DFT results

| Formula | Space group | Case | Theory | Remark | Result | experiment |
|---|---|---|---|---|---|---|
| orthorhombic molybdenum diphosphide | Cmc2<sub>1</sub> | uniaxial strain ∥ [100]: -0.5% | PET-OMat-S (machine-learned potential) | without LO-TO splitting | top zone-centre optical mode 499 cm⁻¹ | - |
| YCuTe2 | P-3m1 | - | WC | - | frequency of the lowest Γ-point optical mode (negative values denote imaginary frequencies) 69.60 cm⁻¹ | - |
| tetragonal Zn<sub>2</sub>SnTe<sub>4</sub> | I-4 | - | DFT (LDA) | - | C33 55.54 GPa; C44 27.87 GPa; Voigt-Reuss-Hill Poisson ratio ν<sub>VRH</sub> 0.259; v<sub>L</sub> (polycrystal) 3.327 km/s; transverse sound velocity v<sub>t</sub> of the polycrystalline aggregate 1.896 km/s; Debye temperature from elastic constants 201.5 K | - |
| cubic manganese hexafluorotitanate | Fm-3m | uniaxial strain ∥ [111]: +2% | DFT-PBEsol | - | average volume per atom 15 Å^3/atom | - |
| Hf2PtS4Se2 | P3m1 | - | DD-PBE0 | - | calculated band gap 1.0 eV | - |
| hexagonal ZnWN<sub>2</sub> | P6<sub>3</sub>/mmc | - | DFT (LDA) | - | calculated minimum direct band gap 1.550 eV | - |
| rhombohedral CsK<sub>2</sub>InCl<sub>6</sub> | R3 | - | PET-OMat-S (machine-learned potential) | - | formation energy per atom -1.8 eV atom⁻¹ | - |
| Rb2NaScCl6 | Fm-3m | in the unit cell of Rb2NaAlCl6 | DFT (r2SCAN) | doubtful: two programs disagree under PBEsol | median photon energy of the optical transitions 10.36 eV | - |
| hexagonal Pt<sub>5</sub>Rh | P-62m | - | DFT (LDA) | - | calculated band gap 0.0 eV | - |
| orthorhombic MgPb<sub>3</sub>S<sub>2</sub>Se<sub>2</sub> | Pmm2 | - | hybrid DFT (HSE06) | - | calculated band gap 0.6 eV | - |
| trigonal magnesium telluride | P-3m1 | - | r2SCAN+D3(BJ) | - | average volume per atom 33 Å^3/atom | MgTe (P63mc): volume = 33.00 Å³/atom (diffraction) |
| Nb4CSb2P | P-3m1 | - | hybrid DFT (HSE06) | without LO-TO splitting | top zone-centre optical mode 569 cm⁻¹ | - |
| CsRb5C2O6F2 | Pm | - | DFT (r2SCAN) | doubtful | hole eff. mass (directional harmonic avg.) 4.973 m0 | - |
| cubic tricalcium silicate | P-43m | - | hybrid DFT (HSE06) | doubtful: two programs disagree under PBEsol | formation energy per atom -3.1 eV atom⁻¹ | Ca3SiO5 (phase not stated): formation enthalpy = -2929.2 kJ/mol (single crystal, 298 K) |
| orthorhombic SnBi<sub>3</sub> | Pmm2 | - | DFT-PBEsol | - | density 9.757 g/cm³; mean nearest-neighbour (NN) spacing 3.147 angstrom; cell parameter a 4.580 angstrom; b lattice parameter 6.179 angstrom; lattice constant c 4.484 angstrom; average first-shell bond length around the Bi site 3.193 angstrom | - |
| monoclinic Zr<sub>3</sub>Se<sub>2</sub>SH<sub>3</sub>Cl<sub>3</sub> | Cm | - | MACE-MPA-0+D3(BJ) (machine-learned potential) | - | formation energy per atom -1.4 eV atom⁻¹ | - |
| orthorhombic TiIr<sub>5</sub> | Cmmm | - | HSE03 | - | calculated band gap 0.0 eV | - |
| ScZn2SbO6 | R3 | +1.2% uniaxial strain along [0001] | DFT (r2SCAN) | - | calculated band gap 3.3 eV | - |
| rhombohedral Mg<sub>4</sub>HgS<sub>2</sub>Se<sub>3</sub> | R3m | - | PET-OMAD-S (machine-learned potential) | without LO-TO splitting | top zone-centre optical mode 369 cm⁻¹ | - |
| rhombohedral CdIn<sub>2</sub>SiO<sub>6</sub> | R3 | - | rMS-RPBEl | - | calculated band gap 1.5 eV | - |
| orthorhombic La<sub>2</sub>Ni<sub>2</sub>Sn | Immm | - | hybrid DFT (HSE06) | - | DOS within ~0.2 eV of E<sub>F</sub> 0.276 states/eV per atom | - |
| triclinic Hg<sub>3</sub>Sb<sub>2</sub>BrCl | P1 | - | rVV10 | - | bulk elastic modulus 20 GPa | - |
| tetragonal BeHg<sub>3</sub>S<sub>4</sub> | I-42m | - | DFT (r2SCAN) | doubtful | isotropic average of the lattice thermal conductivity tensor at 300 K 0.776 W m⁻¹ K⁻¹; phonon thermal conductivity perpendicular to the c-axis at 300 K 0.839 W m⁻¹ K⁻¹; κ<sub>L</sub>,c(300 K) 0.649 W m⁻¹ K⁻¹; lattice thermal conductivity (κ<sub>xx</sub> + κ<sub>yy</sub> + κ<sub>zz</sub>)/3 at 300 K with one isotope per element 0.776 W m⁻¹ K⁻¹ | - |
| monoclinic RbAlS<sub>2</sub> | C2/c | - | PBE0 | - | calculated band gap 5.1 eV | - |
| tetragonal In<sub>4</sub>N<sub>2</sub>PAs | I-42m | - | hybrid DFT (HSE06) | - | average volume per atom 21 Å^3/atom | - |
| orthorhombic BaSr<sub>2</sub>CaSe<sub>4</sub> | Cmmm | +0.75% equibiaxial strain in (010) | DFT (LDA) | - | strain-induced change in total energy 1.073 meV per atom; average in-plane stress (tensile positive) 0.931 GPa | - |
| trigonal In<sub>2</sub>AlAs<sub>3</sub> | P-3m1 | - | WC | - | average volume per atom 21 Å^3/atom | - |
| tetragonal TaPt<sub>2</sub>Al | P4/mmm | - | vdW-DF3-opt1 | - | bulk elastic modulus 229 GPa | - |
| tetragonal CaLa<sub>2</sub>Mg | P4mm | - | DFT (r2SCAN) | - | DOS within ~0.2 eV of E<sub>F</sub> 1.171 states/eV per atom; ⟨v<sub>F</sub>⟩ 2.981 10⁵ m/s; polarization-averaged intraband plasma energy 3.454 eV; basal-plane Drude plasma energy ħω_p 3.661 eV; c-axis Drude plasma frequency 2.998 eV; ρ × λ (directional average) 15.78 10⁻¹⁶ Ω m² | - |
| tetragonal Be<sub>2</sub>SnGeP<sub>4</sub> | I-4 | -1.5% equibiaxial strain in (001) | hybrid DFT (HSE06) | - | lattice strain perpendicular to the (001) planes 1.078 % | - |
| monoclinic Mn<sub>4</sub>ZnSSeTe<sub>3</sub> | Cm | - | DFT (r2SCAN) | not the ground state | density 4.626 g/cm³; mean nearest-neighbour (NN) spacing 2.547 angstrom; cell parameter a 14.34 angstrom; b lattice parameter 4.267 angstrom; lattice constant c 10.55 angstrom; conventional unit cell angle β 120.0 degrees | - |
| rhombohedral Sc<sub>2</sub>PdAl<sub>3</sub> | R-3m | - | PBEsol+SOC | - | DOS within ~0.2 eV of E<sub>F</sub> 0.747 states/eV per atom | - |